Simulation summary

r2SCAN gives CrTiH₄ (space group R3̄m, #166) (no spin) a volume of 6.3 Å³ per atom.
r2SCAN predicts that RuNbSi (space group P6̄2m, #189) has a formation energy of -0.70 eV per atom.
r2SCAN gives A15 RhV₃ a density of 7.94 g/cm³, an energy above competing phases of -57 meV/atom, a cohesive energy of 5.23 eV/atom and a states at Fermi level of 0.50 per eV per atom.
r2SCAN gives ScYGe (space group Pnma, #62) a volume of 23.2 Å³ per atom.
PBE gives AlNaPCl₇ (space group R3, #146) a density of 1.56 g/cm³, an energy above competing phases of 46 meV/atom and a cohesive energy of 3.08 eV/atom.
r2SCAN predicts that Zr₆Li₃Cl₁₁ (space group P3̄m1, #164) has a magnetic moment of 0.00 μB per atom.
HSE06 gives Mg2NbN3 (space group Cmc21) a calculated band gap of 3.86 eV.
r2SCAN+U gives Rh₂FeO₆ (space group P4₂/mnm, #136) (element: Li) a mean voltage of filling it with Li of 2.98 V and a capacity on filling it with Li of 144 mAh/g.
r2SCAN predicts that Pb₂BaO₄ (space group C2/m, #12) has a magnetic moment of 0.00 μB per atom.
r2SCAN predicts that Sr2YbRuO6 (space group P21/c) has a largest atomic moment of 1.57 μB and a magnetisation of 0.00 T. When Sr2YbRuO6 (P21/c) is measured, the ordered moment is 2.1 μB (for Ru, at 2 K, by neutron diffraction, on a powder).
r2SCAN predicts that SnZnNa₂ (space group P1, #1) has a volume of 26.9 Å³ per atom.
an optimally tuned hybrid with spin-orbit coupling predicts that LaCO (space group C2/m, #12) has a calculated band gap of 5.42 eV.
r2SCAN+rVV10 gives Tl₃AsS₃ (space group R3m, #160) a shear modulus of 10 GPa and a Young's modulus of 26 GPa.
PBE gives Mg2Cu (space group Fddd) a bulk modulus of 56 GPa.
PBE gives Mn₂SbN₃ (space group Amm2, #38) a magnetic moment of 0.38 μB per atom.
r2SCAN+rVV10 predicts that SnNaCsSeS (space group Pnma, #62) has a calculated band gap of 0.72 eV.
PBE gives MnMoO4 (space group F-43m) a formation energy of -1.87 eV per atom. As measured, MnMoO4 (C2/m) has a formation enthalpy of -1192 kJ/mol, or -2.059 eV/atom (298 K).
r2SCAN gives EuNi5InAs2 (space group P4/mmm) a magnetic moment of 0.00 μB per atom.
PBE predicts that Au₇La₂Sb₃ (space group P321, #150) has a density of 11.89 g/cm³, an energy above competing phases of 72 meV/atom, a cohesive energy of 3.63 eV/atom and a states at Fermi level of 0.46 per eV per atom.
HSE06 predicts that Li9Pd2O4F5 (space group Immm) has a calculated least direct gap of 4.25 eV.
r2SCAN predicts that SnCuCa (space group Imm2, #44) has a volume of 22.1 Å³ per atom.
r2SCAN predicts that Tc₂MnN₃ (space group P4/mmm, #123) has a volume of 10.6 Å³ per atom.
r2SCAN predicts that CoErB₄ (space group Pbam, #55) has a volume of 9.2 Å³ per atom.
r2SCAN+U gives Cr₃Na₂Si₂O₈ (space group P4, #75) (remark: the magnetic order is undecided) a magnetic moment of 0.27 μB per atom.
r2SCAN+rVV10 predicts that MoCu₂Se₄ (space group I4̄2m, #121) has a formation energy of -0.39 eV per atom.
r2SCAN gives ErS2 (space group P21/c) a density of 6.54 g/cm³ and an energy above competing phases of 36 meV/atom.
r2SCAN predicts that SnRu₄Mn₂V (space group P4/mmm, #123) has a largest atomic moment of 3.90 μB, a magnetisation of 0.00 T, a size of the spin polarisation at Fermi level of 0.0 % and a lead of parallel spins over the best other order of -17 meV per magnetic atom.
PBE predicts that ScGd₃O₆ (space group R3̄, #148) has a magnetic moment of 0.00 μB per atom.
r2SCAN predicts that MnNiZn (space group I4mm) has a volume of 12.7 Å³ per atom.
r2SCAN gives LiV2O4 (space group Pmc21) a largest atomic moment of 1.24 μB, a magnetisation of 0.51 T, a size of the spin polarisation at Fermi level of 100 % and a lead of parallel spins over the best other order of 23 meV per magnetic atom.
r2SCAN gives ScLiS₂ (space group P4/mmm, #123) a formation energy of -1.91 eV per atom.
r2SCAN+rVV10 predicts that VBaLiO₄ (space group Cc, #9) has a volume of 15.0 Å³ per atom.